DFT results

Task: estimate the PET-OMat-S (machine-learned potential) result for lithium orthotantalate (Pmn21, No. 31).
Answer: volume 12 Å³ per atom
As measured, Li3TaO4 (C2/c) has a volume of 9.39 Å³/atom (diffraction).

Q: What does r2SCAN meta-GGA give for Hf3TiC2Se2 (P-3m1, No. 164)?
A: The density of states within about 0.4 eV of the Fermi level is 0.225 states/eV per atom.

Q: What does RPA@r2SCAN give for HfTaCN (P3m1)?
A: The formation energy is -0.7 eV per atom.

Q: What does SevenNet-0 (machine-learned potential) give for Ag2PbTe3 (Cmc21)?
A: The volume is 36 Å³ per atom.

Q: What does MGGAC give for KNaCdSnS4 (C2) (remark: doubtful)?
A: The hole mass (harmonic mean over directions) is 2.980 m_e.

Task: estimate the r2SCAN meta-GGA result for Ca2NiN2 (I4/mmm) (+1.2% shear strain between [001] and [110]).
Answer: largest spin moment on one atom 1.073 μB, energy relative to the unstrained cell 0.250 meV/atom and shear stress 0.436 GPa

Task: estimate the PET-OMat-S (machine-learned potential) result for Ta7Ir (Im-3m, No. 229) (remark: without LO-TO splitting).
Answer: highest zone-center phonon frequency 182 cm⁻¹

Task: estimate the DFT (PBEsol) result for Cu4P3S4 (P-1, No. 2).
Answer: formation energy -0.2 eV per atom

Q: What does r2SCAN meta-GGA give for CrPt4AuP (P4/mmm) (on the lattice of CrPt4CoP)?
A: The elastic constant C13 is 219.4 GPa, the elastic constant C33 is 394.1 GPa, the elastic constant C44 is 64.48 GPa, the largest spin moment on one atom is 3.592 μB, the Poisson's ratio (Hill average) is 0.382 and the longitudinal speed of sound in a polycrystal is 4.677 km/s.

Q: What does r2SCAN meta-GGA give for Ca3CePd4 (P4/mmm)?
A: The net magnetic moment is 0.1 μB per atom.

Task: estimate the r2SCAN+rVV10 result for ZrTaSnSe6 (Cm, No. 8) (on the lattice of ZrTaSnS6).
Answer: bulk modulus 71 GPa

Q: What does DFT (PBEsol) give for Mo4IrRhCu2 (P4/mmm, No. 123) (-4.5% biaxial strain in the (001) plane)?
A: The density of states within about 0.2 eV of the Fermi level is 0.905 states/eV per atom, the energy relative to the unstrained cell is 82.81 meV/atom and the mean in-plane stress, positive in tension is -23.83 GPa.

Task: estimate the HSE06 hybrid DFT result for TaPt2Se3Te3 (P3m1).
Answer: density of states within about 0.2 eV of the Fermi level 0.302 states/eV per atom

Q: What does HSE06 hybrid DFT give for InAl5SbAs5 (P3m1, No. 156) (at 2 GPa)?
A: The volume is 24 Å³ per atom.

Task: estimate the HSE06+D3(BJ) result for C6H8Cl6Cu2N4 (P-1) (-2.4% biaxial strain in the (001) plane, other dimensions held) (remark: not the ground state).
Answer: computed band gap 2.5 eV

Task: estimate the r2SCAN meta-GGA result for NbRu5Al4 (P4/mmm, No. 123).
Answer: elastic constant C33 379.6 GPa, elastic constant C44 115.4 GPa, Poisson's ratio (Hill average) 0.277, longitudinal speed of sound in a polycrystal 6.699 km/s, transverse speed of sound in a polycrystal 3.723 km/s and elastic Debye temperature 514.0 K